DFT results

compound & space group & case & functional & remark & result & experiment \\
\hline
trigonal Cd5HgS3Se3 & P3m1 & Cd_{i}⁰ center, 36-atom supercell & HSE06@PBE & - & computed widest gap near the Fermi level 1.369 eV; computed gap between filled and empty levels 1.369 eV & - \\
PbCd5S3Te3 & Cm & neutral Pb-on-Cd antisite (site 4 of 5), 36-atom cell & r2SCAN+rVV10 & - & computed widest gap near the Fermi level 1.433 eV; computed gap between filled and empty levels 1.433 eV & - \\
monoclinic Mg2Si2P3As & C2 & Bi_{As} center, 1 out of 8 & LDA & - & computed widest gap near the Fermi level 1.190 eV; computed gap between filled and empty levels 1.190 eV & - \\
hexagonal FrPbCO3F & P-6m2 & - & DD-RSH-CAM & - & computed widest gap near the Fermi level 6.236 eV; computed gap between filled and empty levels 6.236 eV & - \\
monoclinic SiO2 & C2/c & Br_{O} center (site 1 of 3), 4.17% Br doping & HSE06 & - & computed widest gap near the Fermi level 3.022 eV; computed gap between filled and empty levels 2.612 eV; net spin moment of the cell 1 μB; largest spin moment on one atom 0.133 μB & undoped SiO2 (phase not stated): band gap 9.0 eV (indirect) \\
In4TeS3 & Pm & neutral In vacancy (site 1 of 4), 32-atom cell & HSE06 & - & computed widest gap near the Fermi level 1.222 eV; computed gap between filled and empty levels 0.000 eV & - \\
rhombohedral NaBiF6 & R-3 & Ba_{Na} center, 1 out of 4 & SCAN+rVV10 & doubtful: the moment doesn't fit the electron count, so bands are partly filled on this k-mesh & computed widest gap near the Fermi level 5.023 eV; computed gap between filled and empty levels 0.000 eV & - \\
tetragonal Sr2MnS2F2 & P-4m2 & Mn_{Sr}⁰ center, 28-atom supercell & HSE06 & - & computed widest gap near the Fermi level 3.331 eV; computed gap between filled and empty levels 3.331 eV; net spin moment of the cell 5 μB; largest spin moment on one atom 4.480 μB & - \\
tetragonal MgC2 & P42/mnm & - & LDA & - & computed widest gap near the Fermi level 2.471 eV; computed gap between filled and empty levels 2.471 eV & - \\
orthorhombic NaAlP2S6 & Fdd2 & Na_{i}⁰ center, 40-atom supercell & HSE06 & - & computed widest gap near the Fermi level 3.473 eV; computed gap between filled and empty levels 0.000 eV & - \\
orthorhombic MgO & Ibam & Vac_{O}⁰ center (site 1 of 3), 48-atom supercell & B1WC & doubtful & computed widest gap near the Fermi level 2.378 eV & undoped MgO (Fm-3m): band gap 7.7 eV (approximate) \\
trigonal Ga6P5As & P31m & Ge_{P} center (site 1 of 2), 1 out of 15 & mBEEF & - & computed widest gap near the Fermi level 1.504 eV; computed gap between filled and empty levels 0.000 eV & - \\
Cd2HgS3 & Cm & Cl substituting for S (site 2 of 6), 1 in 18 & PBEsol & - & computed widest gap near the Fermi level 0.486 eV; computed gap between filled and empty levels 0.000 eV & - \\
monoclinic InNbO4 & - & Pd_{In} center, 1 out of 4 & r2SCAN & doubtful & computed widest gap near the Fermi level 1.075 eV & - \\
NiO & R-3m & - & HSE06 & - & computed widest gap near the Fermi level 4.520 eV; computed gap between filled and empty levels 4.520 eV; largest spin moment on one atom 1.700 μB & band gap 4.0 eV (powder, O K-edge x-ray emission and absorption), ordered moment 2 μB (rhombohedral, for Ni, neutron diffraction) \\
orthorhombic Ba2In2O5 & Pmm2 & - & DD-RSH-CAM & - & computed widest gap near the Fermi level 2.631 eV; computed gap between filled and empty levels 2.631 eV & Ba2In2O5 (Ima2): optical gap 2.94 eV (at an unstated temperature, by diffuse reflectance spectroscopy, on a polycrystal) \\